## ordered Ge0.875Si0.125 (space group Pmn21), V_Ge× defect (site 6 of 7), 32-atom supercell, Ge-rich conditions
SevenNet-0 (machine-learned potential) results
formation energy: 1.2 eV

## (10-10)-oriented WN surface (space group P63mc), 10.0 Å thick film
DFT (r2SCAN) results
remark: doubtful: the cells may differ in a second way, such as a distortion that only some of them made, so their differences needn't come from the stated change
surface energy: 1.2 J/m²

## LiCs2SbI4Br2 (space group Pm)
DFT-PBE results
density: 3.924 g/cm³
mean distance to the nearest neighbour: 2.943 Å
lattice constant a: 5.648 Å
lattice constant b: 12.86 Å
lattice constant c: 6.188 Å
β of the conventional cell: 91.02 °

## Te8S (space group C2), (100) surface, 3.7 Å film
DFT-PBE results
remark: doubtful: it includes the strain energy of another functional's geometry
surface energy: 0.2 J/m²

## Ir2CoMn3Ge6 (space group Cmmm)
DFT-PBEsol results
density of states within about 0.4 eV of the Fermi level: 0.597 states/eV per atom
spin polarisation near the Fermi level: -3.16 %
largest spin moment on one atom: 1.860 μB

## (11-20)-oriented Li2Si surface (space group R-3m), 4.3 Å thick film
DFT (r2SCAN) results
density of states within about 0.2 eV of the Fermi level: 0.257 states/eV per atom

## ZrSe2 (space group P-3m1), Cl_Se defect, biaxial ε_∥ = +0.75% on (0001), doping level 1/18
PBE+D3(BJ) results
lattice constant a: 3.768 Å
lattice constant c: 6.033 Å
mean distance from the doped site to its 3 nearest neighbours: 2.723 Å
change in volume per atom: 0.176 %

## Mo2WNbS8 (space group Pmm2)
PBE+D3(BJ) results
formation energy: -1.0 eV per atom

## ReMo2WS8 (space group Pmm2)
DFT (LDA) results
remark: doubtful: the cell's symmetry or starting geometry may have kept it from a lower structure
density of states within about 0.4 eV of the Fermi level: 0.236 states/eV per atom

## SnBiSbTe4 (space group P21/m), sheet, 1 layer
DFT (LDA) results
electron affinity: 4.5 eV

## ordered Hf0.5Zr0.5Se2 (space group P2/c)
r²SCAN+D3(BJ) results
hole mass (harmonic mean over directions): 0.544 m_e

## low cristobalite (SiO2), (100)-oriented surface, 7.6 Å thick film
DFT (LDA) results
theoretical smallest direct gap: 6.075 eV
measured: bulk SiO2 (P42/mnm): optical gap = 8.75 eV (single crystal, 290 K, optical absorption threshold)

## HfC, thin film exposing the (110) face, roughly 10 Å in thickness, outermost C sites occupied by S
RPBE results
theoretical band gap: 0.0 eV

## TiHf2CN2 (space group P3m1), Cl_C defect, 1 out of 4
DFT (r2SCAN) results
lattice constant a: 3.212 Å
lattice constant c: 7.778 Å
mean distance from the doped site to its 6 nearest neighbours: 2.457 Å
change in volume per atom: 3.479 %

## ScCoTeSe (space group P3m1)
PET-OMat-S (machine-learned potential) results
lowest optical phonon at the zone centre (negative if imaginary): 84.93 cm⁻¹

## Ni2V2ScN5 (space group Cmmm)
MACE-MPA-0 (machine-learned potential) results
remark: doubtful: the cell and its end members may not have kept one structure
energy of mixing from ScV4N5 and ScNi4N5 in the P4/mmm structure: -105.7 meV/atom